Formula, Symmetry, System, Method, Remark, Result, measured
B3 ZnO, -, -1.2% uniaxial strain along [110], Tersoff (force field), -, volume 11.7 Å³/atom, "unstrained ZnO (P63mc): volume 11.90 Å³/atom (293 K, diffraction)"
MgBe2N2, P-3m1, -, PBEsol, without LO-TO splitting, ω_max(Γ) 787 1/cm, -
AlB2-type YB2, P6/mmm, -2.4% biaxial strain in the (0001) plane, PBEsol, -, volume 11.4 Å³/atom, unstrained YB2 (P6/mmm): volume 11.98 Å³/atom (diffraction)
Ga₂S₃, No. 167, -, PBE, -, volume 18.8 Å³/atom, "Ga2S3 (Cc): volume 21.34 Å³/atom (294 K, diffraction)"
YScGaN₃, No. 156, -, LDA, -, harmonic mean of the directional hole effective masses 0.650 m0, -
B₂NAs, No. 115, -, B3LYP, -, calculated electronic band gap 1.58 eV, -
cadmium thiogallate (CdGa₂S₄), -, at 1.5 GPa, TASK, -, electron band mass 0.30 m0, "CdGa2S4 (I-4) at ambient pressure: electron mass 0.21 m_e (single crystal, along c, 10 K, analysis of measured exciton spectra)"
L10 NiCu, -, -, PBE, -, mean magnitude of the group velocity on the Fermi surface 2.795 10⁵ m/s, -
TiNbC₂, No. 123, 1 + 1 superlattice, PBE, -, D(E) averaged from about 0.4 eV below to about 0.4 eV above EF 0.321 states/eV per atom; directionally averaged bare plasma frequency 5.825 eV; Drude plasma frequency for light polarized in the basal plane 5.781 eV; c-axis unscreened plasma energy 5.913 eV; direction-averaged ρλ 9.790 10⁻¹⁶ Ω m²; (ρλ)_ab 9.859 10⁻¹⁶ Ω m², -
rock-salt MgS, Fm-3m, +2% biaxial strain in the (001) plane, MS2, -, calculated Eg^dir 4.386 eV, -
hexagonal diamond Si, P63/mmc, at 2 GPa, revPBE, -, electron band mass 0.28 m0, Si (Fd-3m) at ambient pressure: electron mass 0.26 mₑ (a conductivity mass)
B1 BaSe, -, at 1 GPa, TPSS, -, calculated Eg^dir 2.250 eV, "BaSe (NaCl structure, Fm-3m) at ambient pressure: smallest direct gap 3.66 eV (2 K, at X)"
LiAg, P-6m2, -, PBEsol, -, density 6.045 g/cm^3; mean distance to the closest neighbouring atom 2.760 Å; lattice parameter along the a axis 2.874 Å; lattice parameter c 4.410 Å; mean distance d_avg of the 12 nearest atoms from the Ag site 2.817 Å, "LiAg (CsCl type, Pm-3m): density 5.99 g/cm³"
rock salt InTe, -, -3% biaxial strain in the (111) plane, PBEsol, -, (ρλ)_ab 11.84 10⁻¹⁶ Ω m²; ρλ figure of merit for c-axis transport 10.51 10⁻¹⁶ Ω m²; direction-averaged in-plane stress σip (positive for tension) -2.096 GPa, -
SrMgO2, P4/mmm, -, PBE+D3(BJ), -, Hill-averaged shear modulus GH 73.61 GPa; modulus of elasticity (Hill average) 180.4 GPa; Poisson's ratio (Voigt–Reuss–Hill average) 0.225; polycrystalline longitudinal elastic wave velocity vl 6.965 km/s; shear sound speed (polycrystalline) 4.148 km/s; elastic-constant Debye temperature TD 567.7 K, -
MgCu₂Ge, No. 225, -, MS2, -, heat of formation -0.04 eV per atom, -
rock salt MgO, -, -, LDA, -, calculated electronic band gap 4.49 eV, band gap 7.77 eV (reflectance)
Ir3Rh, Pm-3m, -, PBEsol, -, D(E) averaged from about 0.4 eV below to about 0.4 eV above EF 1.054 states/eV per atom; Hill-averaged shear modulus GH 225.0 GPa; modulus of elasticity (Hill average) 560.9 GPa; max. Γ phonon freq. (computed cell) 215.7 1/cm; mixing energy relative to Ir and Rh in the Fm-3m structure -13.75 meV atom⁻¹; Poisson's ratio (Voigt–Reuss–Hill average) 0.246, -
HfGe₃O₈, No. 71, -, PBEsol, -, volume 10.2 Å³/atom, -
MgCd3Te4, P-43m, -, PET-OMAD-S (machine-learned potential), -, bulk modulus B0 38 GPa, -
delta′-NbN, -, -, PBEsol, -, volume 10.4 Å³/atom, volume 10.55 Å³/atom (diffraction)
hcp Y, -, at 1 GPa, LDA, -, D(E) averaged from about 0.2 eV below to about 0.2 eV above EF 1.873 states/eV per atom; mean magnitude of the group velocity on the Fermi surface 2.634 10⁵ m/s, -
WNbAlC, No. 187, -, PBE, -, calculated electronic band gap 0.00 eV, -
stishovite (SiO2), P42/mnm, -3.6% uniaxial strain along [110], PET-OMAD-S (machine-learned potential), -, "average lattice thermal conductivity at 300 K 98.53 W/(m·K); κL (⊥ c, 300 K) 86.09 W/(m·K); c-axis lattice thermal conductivity at 300 K 123.4 W/(m·K); κl,avg (300 K, no isotope scattering) 100.9 W/(m·K)", "unstrained SiO2 (P42/mnm): thermal conductivity 80 W/(m K) (single crystal, 295 K, time-domain thermoreflectance)"